* rock-salt AgCl (Fm-3m): CHGNet 0.3.0 (machine-learned potential) V/N 22 Å^3/atom [observed: volume 21.33 Å³/atom (diffraction)]
* tetragonal PbSnNa2I6 (#83): DFT (PBEsol) V/N 43 Å^3/atom
* orthorhombic rubidium graphite (RbC8) (#70), +1.2% strain applied along the [010] axis: DFT (PBE) V/N 14 Å^3/atom
* cubic Pt7Cu (#225), -0.5% strain applied along the [110] axis: DFT (PBEsol) V/N 15 Å^3/atom [observed: unstrained Pt7Cu (Fm-3m): volume 14.77 Å³/atom (diffraction)]
* orthorhombic AlB3N4 (#44): PET-OMAD-S+D3(BJ) (machine-learned potential) V/N 10 Å^3/atom
* t-tellurium: r2SCAN+rVV10 V/N 34 Å^3/atom [observed: volume 33.94 Å³/atom (diffraction)]
* orthorhombic Sn2Au2Cu3Ag (#38): DFT (PBEsol) V/N 16 Å^3/atom
* orthorhombic TiWO4 (#65): RPBE V/N 11 Å^3/atom
* RbScO2 (P63/mmc): PET-MAD-S 1.6 (machine-learned potential) V/N 15 Å^3/atom [observed: volume 14.63 Å³/atom (diffraction)]
* orthorhombic strontium titanate (SrTiO3) (#74): MACE-MPA-0 (machine-learned potential) V/N 12 Å^3/atom [observed: SrTiO3 (Pm-3m): volume 11.85 Å³/atom (diffraction)]
* trigonal Cu3VTi2 (#156), at a pressure of 8 GPa: r2SCAN meta-GGA V/N 13 Å^3/atom
* α-calcium fluoride: r2SCAN meta-GGA V/N 13 Å^3/atom [observed: volume 13.59 Å³/atom (diffraction)]